With optB86b-vdW, we obtain for antimony telluroiodide (SbTeI) (space group Pnma, No. 62) an average volume per atom of 36 Å³ per atom. Experiment gives SbTeI (C2/m) a volume of 34.63 Å³/atom (diffraction). With r2SCAN+rVV10, we obtain for hexagonal La(OH)3 (space group P63/m) an average volume per atom of 10 Å³ per atom. Calculations on Y2Pt3Si (space group Pc) with r²SCAN yield an average volume per atom of 19 Å³ per atom. With r²SCAN, we obtain for dinickel silicide (Ni2Si) (space group I4/mmm, No. 139) an average volume per atom of 11 Å³ per atom. Measurements on Ni2Si (P63/mmc) find a volume of 10.51 Å³/atom (diffraction). Calculations on Cs2CrO3 (space group Cmce, No. 64) with r2SCAN+U yield an average volume per atom of 22 Å³ per atom. With GGA-PBE, we obtain for RbY2H7 (space group Cmmm) an average volume per atom of 16 Å³ per atom. Calculations on TiVSi (space group Pnma, No. 62) with GGA-PBE yield an average volume per atom of 14 Å³ per atom. Calculations on BaCo2O4 (space group Ama2) with r2SCAN+U yield an average volume per atom of 16 Å³ per atom. Calculations on BaAg2Hg2S4 (space group Pccm, No. 49) with r2SCAN+rVV10 yield an average volume per atom of 29 Å³ per atom. Calculations on rhombohedral barium titanate (space group R3m, No. 160) with HSE yield an average volume per atom of 13 Å³ per atom. Experimentally, it has a volume of 12.85 Å³/atom (diffraction). Calculations on Ni2MnAl (space group Fm-3m) with r²SCAN yield an average volume per atom of 12 Å³ per atom. Calculations on Ba2VO4 (space group I4/mmm, No. 139) with r2SCAN+U yield an average volume per atom of 15 Å³ per atom.